Calculated properties

compound & space group & system & measured & functional & remark & result \\
\hline
zinc-blende CdTe & F-43m & - & volume = 34.01 Å³/atom (diffraction) & r2SCAN & - & atomic volume 35.0 Å^3/atom \\
Ti & P6/mmm & (11-20) surface, 9.1 Å film & - & LDA & - & mean density of states in a window of roughly ±0.2 eV centred on E$_{F}$ 1.609 states/eV per atom \\
PbSnTe2 & R-3m & (11-20) surface, 6.9 Å film & - & HSE06 & doubtful: the step to a band edge, which was taken from another method's bands, may not hold here & electron work function 4.48 eV \\
TiIrO$_{4}$(1 0 0) slab & Cmmm & 9.6 Å thick & - & RPBE & - & mean density of states in a window of roughly ±0.2 eV centred on E$_{F}$ 0.629 states/eV per atom \\
Sb$_{2}$SeTe$_{2}$ & - & two-dimensional crystal & - & PBEsol & - & lattice constant a 4.157 Å; thickness between the outermost atoms 7.223 Å \\
orthorhombic palladium monosilicide(0 1 0) slab & - & 6.9 Å thick & - & PET-OMat-S (machine-learned potential) & - & surface energy 1.20 J m⁻² \\
TaMo$_{3}$Se$_{8}$ & - & point defect V$_{Se}^{0}$ (site 4 of 4) in a sheet, 36-atom simulation cell & - & r²SCAN+SOC & - & mean density of states in a window of roughly ±0.4 eV centred on E$_{F}$ 0.344 states/eV per atom \\
ZrSnSe$_{4}$ & C2/m & - & - & LDA & doubtful: it includes the strain energy of another functional's geometry & ΔE$_{f}$ -0.78 eV atom⁻¹ \\
PdNiGe$_{2}$(1 0 0) slab & Pmn2$_{1}$ & 7.1 Å thick & - & PBE+rVV10L & - & mean density of states in a window of roughly ±0.4 eV centred on E$_{F}$ 0.512 states/eV per atom \\
ScNbPTe$_{2}$ & R3m & two-dimensional crystal, 3 monolayers & - & PBE+D3(BJ) & doubtful & electron work function 4.57 eV \\
HfTi3O8 & C222 & neutral Ti vacancy (site 2 of 2), 36-atom cell & - & PBEsol & - & mean outward relaxation of the nearest neighbours around the defect 0.210 Å; maximum host-atom displacement 0.646 Å \\
CGeSi$_{6}$ & P3m1 & point defect In$_{Ge}$, site fraction 1/4 & - & PBE & - & lattice constant a 3.696 Å; lattice parameter c 12.51 Å; doped-site bond distance d$_{avg}$, averaged over the 4 nearest neighbours 2.512 Å; change in cell volume per atom 1.220 % \\
MgZn$_{2}$O$_{3}$(0 0 1) slab & Immm & 4.5 Å thick & - & MACE-MPA-0 (machine-learned potential) & - & surface energy 1.56 J m⁻² \\
AuCuSn$_{2}$(11$\bar{2}$0) slab & P312 & 11.0 Å thick & - & LDA & doubtful: it includes the strain energy of another functional's geometry & surface energy 0.88 J m⁻² \\
Sc$_{2}$Al(10$\bar{1}$0) slab & P6$_{3}$/mmc & 4.2 Å thick & - & r2SCAN & - & surface energy 1.55 J m⁻² \\
LiPS3 & C2/m & neutral S-on-Li antisite, 30-atom cell & - & PBE & - & mean outward relaxation of the nearest neighbours around the defect 0.022 Å; maximum host-atom displacement 0.401 Å \\